Computed values

Pb3C2Ge (C2221); DFT (PBE); volume 23.1 Å³/atom
Zn₃S₂Se (No. 8), uniaxial strain ∥ [100]: -2.4%; r2SCAN meta-GGA; harmonic average of the effective mass of holes over crystal directions 0.421 m_e; strain energy per atom 3.516 meV/atom; axial stress under uniaxial loading (tensile positive) -2.165 GPa
Ge₃SiO₈ (No. 148), -3% (10-10) biaxial strain; rigid-ion Morse (force field); strain energy per atom 25.40 meV/atom; mean biaxial stress (tension positive) -16.19 GPa
HfZrO₄ (No. 115), P = 4 GPa; HSE06@PBE; computed E_g^dir 6.374 eV
PtPdSe₂S₂ (No. 2), uniaxial strain ∥ [001]: -2%; rev-vdW-DF2; volume 20.8 Å³/atom
PdNi6AgIn4 (Pmm2), +1.5% biaxial strain in the (001) plane; PET-OMAD-S (machine-learned potential); strain energy per atom 4.126 meV/atom; mean biaxial stress (tension positive) 2.671 GPa
SnSi4Ge5 (Cm), -2% uniaxial strain along [001]; SevenNet-0 (machine-learned potential); strain energy per atom 2.140 meV/atom; axial stress under uniaxial loading (tensile positive) -1.481 GPa
W₂TeSe₃, two-dimensional crystal; PW91; average electron effective mass 0.41 m_e
VAsF (No. 65); r2SCAN meta-GGA; magnetic moment 0.06 μ_B/atom
CaAg₂GeO₄ (No. 121); r2SCAN meta-GGA (remark: doubtful: it includes the strain energy of another functional's geometry); ΔE_f -1.54 eV atom⁻¹
HfGe₂TiO₈ (No. 65); SevenNet-l3i5 (machine-learned potential); ΔE_f -2.41 eV atom⁻¹
In₃PAs₂ (No. 5), ordered, space group C2, 56% unlike pairs; PET-OMAD-S+D3(BJ) (machine-learned potential); volume 26.4 Å³/atom
PtRuNi₂Si₄ (No. 6), +1.6% biaxial strain in (001), no Poisson relaxation; DFT (PBE); average nearest-neighbor distance 2.381 Å; shortest Ni nearest-neighbour distance 2.333 Å; longest Ni bond length in the first coordination shell 2.889 Å
HfNb₃O₈ (No. 12); revPBE; density of states N(E) averaged over approximately E_F ± 0.4 eV 0.532 states/eV per atom
Ta₃Ge₅ (No. 47); revTPSS; density of states N(E) averaged over approximately E_F ± 0.2 eV 0.450 states/eV per atom
SnPSe₃ (No. 14); DFT (PBE); volume 27.2 Å³/atom; vs experiment: volume 25.23 Å³/atom (diffraction)
Pb₂GaVO₆ (No. 25); DFT (PBEsol) (remark: doubtful); average electron effective mass 1.61 m_e
SnC₂SiO₈ (No. 71); DFT (PBEsol); volume 9.1 Å³/atom
In₆AlP₄As₃ (No. 160), uniaxial strain ∥ [0001]: +0.5%; GFN1-xTB (tight binding); volume 26.2 Å³/atom
LaBiGa₂O₆ (No. 146); DFT (PBE); B_0 127 GPa
CsHClF (No. 46), -1.5% biaxial strain in (010), no Poisson relaxation; r2SCAN+D4; computed E_g^dir 5.998 eV
MnFe₂ (No. 164), +0.75% (0001) biaxial strain; MEAM (force field); volume 12.0 Å³/atom
MnFePd₃Ni₃ (No. 47), uniaxial strain ∥ [010]: +2.4%; r2SCAN meta-GGA; magnetic moment 1.30 μ_B/atom
Tl (P63/mmc), -0.5% biaxial strain in the (0001) plane; DFT (PBE) (remark: doubtful: the k-mesh, or the interpolation on it, may be too coarse); volume 31.3 Å³/atom; vs experiment: unstrained Tl (P63/mmc): volume 28.04 Å³/atom (5 K, diffraction)